Computed values

When SrO$_2$ in C2/c is calculated with GGA-PBEsol, the cell volume per atom is 14.8 A^3/atom. In experiments on SrO2 (I4/mmm), the volume is 13.76 Å³/atom (diffraction).
We ran r2SCAN meta-GGA on MgGa$_2$HfO$_6$ in R3 (+2.4% uniaxial strain along [11-20], other dimensions held) and found that its strain energy is 6.115 meV per atom and its tension-positive uniaxial stress is 7.629 GPa.
We ran r2SCAN meta-GGA on Ba2LaRuO6 in #148 (remark: not the ground state) and found that its lowest ω$_{opt}$(Γ) (< 0 if imaginary) is 37.45 1/cm.
When YTiInGa in F$\bar{4}$3m is calculated with GGA-PBEsol (remark: not the ground state), the net spin moment is 0.25 μB/atom.